First-principles data

crystal  symmetry  case  expt.  functional  remark  result
Ba2RuNbO6  P4/mmm  N substituting for O (next to 2 Nb), 16.7% N  -  GGA-PBEsol  -  density of states within about 0.4 eV of the Fermi energy 0.416 states/eV per atom; near-E_F spin polarization -0.80 %
rock-salt HfN  Fm-3m  W substituting for Hf, 6.25% W  -  GGA-PBE  -  density of states within about 0.4 eV of the Fermi energy 0.296 states/eV per atom
hexagonal Mo3NaSe3  P6_3/m  (0001) slab, 8.9 Å slab  -  GGA-PBE  -  IP 4.46 eV
orthorhombic antimony telluride  Pnma  two-dimensional crystal, 2L  -  optB86b-vdW  -  CBM depth below vacuum 4.22 eV
orthorhombic Al2AsGaP2  Imm2  neutral interstitial O atom, supercell size: 30 atoms, reference: pure elements  -  GGA-PBE  doubtful: it includes the strain energy of another functional's geometry  energy of formation -1.61 eV
orthorhombic PdSi2Ti  Pmn2_1  -  -  MACE-MPA-0 (machine-learned potential)  -  heat of formation -0.52 eV per atom
tetragonal Al3GaN4  P-42m  neutral vacant Ga site, -3% biaxial strain in the (001) plane, 32-atom supercell  Al0.75Ga0.25N (alloy, wurtzite, P63mc): band gap = 5.25 eV (film, 300 K, deep-UV photoluminescence)  HSE06@PBE  -  computed largest energy gap near the Fermi level 2.391 eV; computed energy separation between the highest filled and lowest empty states 1.135 eV; total magnetic moment per cell 3 μ_B; largest single-site spin moment (m_max) 0.223 μ_B
C11b molybdenum disilicide  -  (0 0 1) slab, 15.6 Å slab  MoSi2 (I4/mmm): work function = 4.73 eV  r²SCAN  -  vacuum work function 4.58 eV
cubic HfRu2Zr  Fm-3m  -  -  GGA-PBEsol  -  density of states within about 0.4 eV of the Fermi energy 0.329 states/eV per atom
6R-tantalum disulfide  -  neutral vacant S site (site 1 of 4), Ta-rich environment, 24 atoms per supercell  -  vdW-DF  doubtful: it includes the strain energy of another functional's geometry  energy of formation 1.61 eV
tetragonal N4VZr3  P4/mmm  Ta atom occupying a vanadium lattice site, 1-in-4 replacement  -  GGA-PBE  -  a-axis lattice constant 4.530 angstrom; lattice parameter c 4.531 angstrom; avg. dopant–NN distance (6 neighbors) 2.260 angstrom; ΔV/V (per-atom volumes) 0.432 %
orthorhombic HfS4Sn  Imma  (1 1 0) slab, 10.4 Å slab  -  GGA-PBE  -  surface energy 0.32 J/m²
alpha-LiAlO2  R-3m  (11-20) surface, 4.2 Å film  -  GGA-PBE  -  surface energy 2.16 J/m²
Hf2ZrS3Se3  P3m1  -  -  PET-OMat-S+D3(BJ) (machine-learned potential)  -  heat of formation -1.52 eV per atom
orthorhombic lithium chloride  Immm  +1.5% biaxial strain in the (110) plane  unstrained LiCl (rock-salt, Fm-3m): band gap = 9.5 eV (approximate)  PBEsol+D3(BJ)  -  computed largest energy gap near the Fermi level 6.215 eV; computed energy separation between the highest filled and lowest empty states 6.215 eV
trigonal MoSSe  P-3m1  N atom occupying a Se lattice site, 25% N-doped, at a (0001) biaxial strain of -3% (ordered structure's axes)  -  PBE+D3(BJ)  -  a-axis lattice constant 3.115 angstrom; lattice parameter c 12.08 angstrom; avg. dopant–NN distance (3 neighbors) 2.039 angstrom; ΔV/V (per-atom volumes) -3.853 %
cubic Ca3O4Zn  P-43m  -  -  GGA-PBE  doubtful  directionally averaged hole effective mass (harmonic mean) 8.225 m₀
KBe2BO3F2  R32  -  optical gap = 9.7 eV (7 K, lowest)  HSE06@PBE  -  computed largest energy gap near the Fermi level 8.019 eV; computed energy separation between the highest filled and lowest empty states 8.019 eV
rhombohedral AuMn2NiSb2  R3m  -  -  GGA-PBE  -  density of states within about 0.2 eV of the Fermi energy 0.235 states/eV per atom; near-E_F spin polarization 47.02 %; largest single-site spin moment (m_max) 4.278 μ_B
monoclinic HfSe4Zr  C2/m  two-dimensional crystal, 1 monolayer  -  r2SCAN+D3(BJ)  -  cleavage energy E_cl 0.34 J/m²
zinc-blende GeSi  -  (1 1 0) slab, slab thickness 7.8 Å, H-passivated  -  PW91  -  CBM depth below vacuum 3.39 eV
cubic AsNa3Se3  P2_13  P atom occupying an As lattice site, 1-in-4 replacement  -  r2SCAN+rVV10  -  computed largest energy gap near the Fermi level 2.166 eV; computed energy separation between the highest filled and lowest empty states 2.166 eV
orthorhombic AuGa  Pnma  (1 0 0) slab, 6.2 Å slab  -  PET-MAD-S 1.6 (machine-learned potential)  -  surface energy 0.88 J/m²
monoclinic cesium strontium chloride  Cm  -  -  GGA-PBEsol  -  atomic volume 35.4 Å3/atom